PBEsol run on hexagonal ditantalum nitride (space group #162), tantalum-site vanadium, substituted fraction x = 1/18 finished: density of states within about 0.4 eV of the Fermi level = 0.393 states/eV per atom
r²SCAN run on niobium diarsenide (space group #12), arsenic-site aluminum (8-fold site), substituted fraction x = 1/24 finished: lattice constant a = 9.397 Å, lattice constant b = 3.394 Å, lattice constant c = 7.882 Å, mean distance from the doped site to its 8 nearest neighbours = 2.880 Å, change in volume per atom = 0.015 %
sX-LDA run on BeZnS₂ (space group #31) finished: computed band gap = 3.41 eV
LDA run on antimony phosphide (space group #160), neutral antimony vacancy, in the antimony-rich limit, using a cell of 32 atoms (remark: doubtful: it includes the strain energy of another functional's geometry) finished: formation energy = 2.18 eV
r2SCAN+SOC run on Nb4W3 (space group R-3m), Mo substituting for Nb (next to 5 Nb and 3 W), 1 in 16 finished: density of states within about 0.4 eV of the Fermi level = 0.769 states/eV per atom
PBEsol run on ZnVO₃ (space group #2), (001)-oriented surface, film 10.0 angstroms in thickness finished: net magnetic moment = 0.20 μB per atom
HISS run on nickel antimonate (space group #136), (100)-oriented surface, film 7.0 angstroms in thickness finished: computed band gap = 3.56 eV [experimental value: NiSb2O6 (tetragonal trirutile, P42/mnm): band gap = 3.2 eV (powder, nanostructure, UV-vis absorption)]
PET-OMat-S (machine-learned potential) run on Ti₄TaCo₅ (space group #123), (101)-oriented surface, film 11.4 angstroms in thickness finished: surface energy = 2.23 J/m²